Simulation summary

Ge2STe (R3m) was studied in DFT-LDA, where its volume equals 22 Å3/atom.

Within PBEsol+U, Nd₂Ni₂GeSi (P6̄m2, no. 187) is found to have a volume of 19 Å3/atom.

CaPdAs (P6̄m2, no. 187) was studied in r2SCAN meta-GGA, where its volume equals 21 Å3/atom.

Within HSE06 hybrid DFT, Li4SrSb2 (R-3m) is found to have a volume of 23 Å3/atom.

Ba₂ScAgO₄ (P4/mmm, no. 123) was studied in DFT (PBEsol), where its volume equals 17 Å3/atom.

Cs₂PdS₂ (Immm, no. 71) was studied in DFT (PBEsol), where its volume equals 28 Å3/atom.

TaGeP (P4/nmm, no. 129) was studied in WC, where its volume equals 16 Å3/atom.

Within PET-MAD-S 1.6 (machine-learned potential), strontium telluride (R3m, no. 160) is found to have a volume of 38 Å3/atom.

cesium hexabromotungstate(V) (R3̄m, no. 166) was studied in SevenNet-l3i5 (machine-learned potential), where its volume equals 38 Å3/atom.

As measured, unstrained VIr (Cmmm) has a volume of 13.67 Å³/atom (diffraction). alpha-VIr (under uniaxial strain of +1.2% in the [010] direction) was studied in HSE06 hybrid DFT, where its volume equals 13 Å3/atom.

SnGe₃S₂Se₂ (R3m, no. 160) (ε_biax = -1% in the (0001) plane) was studied in PET-OMat-S (machine-learned potential), where its volume equals 24 Å3/atom.

Within PET-OMAD-S (machine-learned potential), In7P6Sb (R3m) is found to have a volume of 27 Å3/atom.

Within MACE-MPA-0 (machine-learned potential), LaPtSbO₆ (P312, no. 149) (ε_biax = +0.8% in the (0001) plane) is found to have a volume of 14 Å3/atom.

Within DFT (PBEsol), Zn₂SnSiSb₂P₂ (P1, no. 1) is found to have a volume of 24 Å3/atom.

Within optB88-vdW, HfTaAl₂ (P4/mmm, no. 123) is found to have a volume of 18 Å3/atom.

ZrTi₃N₂ (Amm2, no. 38) was studied in r2SCAN meta-GGA, where its volume equals 13 Å3/atom.